Computed values

formula, method, remark, highest optical phonon frequency at Γ [cm-1], experimental value
rock-salt scandium nitride, PBEsol, without LO-TO splitting, 304, "ScN (Fm-3m): highest zone-centre phonon = 340.7 cm⁻¹ (film, spectroscopic ellipsometry)"